Calculated properties

A (100)-oriented surface of U2B2O8(SeO3) (P-1, No. 2) was studied in r²SCAN+D4, where its surface energy equals 0.1 J m-2.

The (001) surface of LiRh2O4 (Pmn21) was studied in r²SCAN, where its surface energy equals 1.3 J m-2.

Ca3GeSi2O9 (P-1, No. 2) was studied in r²SCAN, where its density ρ equals 3.19 g cm⁻³, its energy above the convex hull of competing phases equals 10 meV/atom and its cohesion energy equals 6.02 eV per atom.

TlAg3CdTiO6 (P-6c2, No. 188) was studied in HSE06, where its atomic volume equals 15 Å³/atom.

Mn2RuIr3 (P4/mmm, No. 123) was studied in r²SCAN, where its heat of formation equals -0.3 eV per atom.

Within r²SCAN, MgGeP2 (P41212, No. 92) is found to have a modulus of rigidity (G) of 24 GPa and a Young's modulus of 64 GPa.

Measurements on BP (F-43m) find a band gap of 2.0 eV (300 K). Within G0W0 with the Wannier-Mott model (from r²SCAN), zinc blende BP (F-43m, No. 216) (remark: estimated for the indirect exciton, with the direct one at 4.49 eV, and with the binding by the Wannier-Mott model) is found to have a calculated optical bandgap at the G0W0/BSE level of 2.12 eV.

SiSF2 (Amm2, No. 38) was studied in r²SCAN+rVV10, where its net magnetization equals 0.0 Bohr magnetons per atom.

Within r²SCAN, a (101)-oriented surface of Cs2CuPdCl5 (P4/mmm, No. 123) is found to have a surface energy of 0.1 J m-2.

Within rev-vdW-DF2, BiTcO5 (P-1, No. 2) is found to have an atomic volume of 18 Å³/atom.

Within r²SCAN, thoreaulite (SnTa2O6) is found to have a r2SCAN electronic dielectric constant of 5.58.

Within r²SCAN, Co4Sc3Cr2V3O16 (P1, No. 1) is found to have a net magnetization of 0.0 Bohr magnetons per atom.

Experimentally, MnS (F-43m) has a volume of 21.95 Å³/atom (diffraction). γ-MnS (P63mc) was studied in r²SCAN, where its atomic volume equals 21 Å³/atom.

Yb2AlTaO6 (P21/c, No. 14) was studied in DD-RSH-CAM with spin-orbit coupling, where its calculated bandgap difference (lowest direct − fundamental, DD-RSH-CAM) equals 0.00 eV.

CaZr(AsO4)2 (I-4m2, No. 119) was studied in HSE06, where its calculated band gap Eg equals 5.8 eV.

Ba2NdN2 (R-3m, No. 166) was studied in r²SCAN+rVV10, where its energy barrier for interlayer sliding equals 0.05 meV/Å^2 and its interlayer sliding barrier (at the harder gap if there are two) equals 0.05 meV/Å^2.